Calculations on YCo$_{4}$Ni$_{2}$Ga$_{6}$ (space group Immm) with PBE yield a calculated band gap on the k-point mesh, which may exceed the true gap (0 if below 0.1 eV) of 0.00 eV.

Calculations on cubic LaAlO$_{3}$ (-1.5% uniaxial strain along [110]) with PBE+D4 yield an E$_{strain}$ of 2.883 meV per atom and a longitudinal stress in uniaxial tension (+) or compression (−) of -5.441 GPa.

With MACE-MPA-0 (machine-learned potential), we obtain for WAsBr (space group P-6m2) (remark: doubtful: it includes the strain energy of another functional's geometry) an E$_{form}$ of 0.1 eV per atom.

With LDA, we obtain for MnFeGe$_{2}$ (space group P6/mmm) a net magnetic moment μ of 0.7 μB/atom.

With r2SCAN, we obtain for Ca$_{3}$NBi (space group Pm$\bar{3}$m) (on the lattice of Sr3NBi) (remark: without LO-TO splitting) a highest optical phonon frequency at Γ of 254 cm^-1.

With PBE, we obtain for Ruddlesden–Popper Sr$_{3}$Ru$_{2}$O$_{7}$ (space group I4/mmm) (-1% uniaxial strain along [100]) a c-axis length of 20.50 Å, a crystal density of 5.984 g/cm^3, an average nearest-neighbor distance ⟨d$_{NN}$⟩ of 2.130 Å, a minimum first-shell distance around Sr of 2.456 Å, a longest Sr–X distance (X = first-shell neighbor) of 2.809 Å and an avg. transverse strain ε$_{T}$ of 0.197 %. Experiment gives unstrained Sr3Ru2O7 (I4/mmm) a = 3.89, c = 20.552 Å (diffraction).

With PBE, we obtain for a 2D sheet of NbMoTe$_{4}$ (remark: without LO-TO splitting) a highest optical phonon frequency at Γ of 275 cm^-1.

Calculations on Li$_{2}$PdAl (space group F$\bar{4}$3m) with LDA yield a near-Fermi-level density of states (DOS, window half-width ≈ 0.2 eV) of 0.359 states/eV per atom, a Fermi-surface average of v$_{F}$ of 8.582 10⁵ m/s, a ħω_p (directional average) of 7.513 eV and a bulk resistivity × MFP, directional mean of 8.075 10⁻¹⁶ Ω m².

With WC, we obtain for Sr$_{2}$PbZrO$_{6}$ (space group Fm$\bar{3}$m) (at 2.5 GPa) a calculated energy gap of 2.8 eV.

With PBEsol, we obtain for YAuAs$_{2}$ (space group P4/nmm) a near-Fermi-level density of states (DOS, window half-width ≈ 0.2 eV) of 0.324 states/eV per atom.

With HSE06, we obtain for TiOF$_{2}$ (space group P4/mmm) (at 3 GPa) a calculated smallest valence-to-conduction band gap at the same k-point of 3.855 eV.

Calculations on BaPbHf2O6 (space group P4/mmm) with PBEsol yield a bulk modulus B of 178 GPa.

Calculations on trigonal WVS₃Se (space group P3m1) (+1% uniaxial strain along [11-20]) with PBE+D3(BJ) yield an avg. transverse strain ε$_{T}$ of -0.187 %.

Calculations on GeSi$_{3}$C$_{3}$Sn (space group Pmm2) (+1.5% uniaxial strain along [100]) with PBE yield a longest Si–X distance (X = first-shell neighbor) of 1.937 Å and an avg. transverse strain ε$_{T}$ of -0.374 %.

With Stillinger-Weber (force field), we obtain for CdHg2Te3 (space group Cm) a modulus of rigidity (Hill average) of 16.15 GPa and a Young's modulus E in the Hill approximation of 42.99 GPa.

With PBE, we obtain for SnWO$_{5}$ (space group Pm) a calculated smallest valence-to-conduction band gap at the same k-point of 0.799 eV.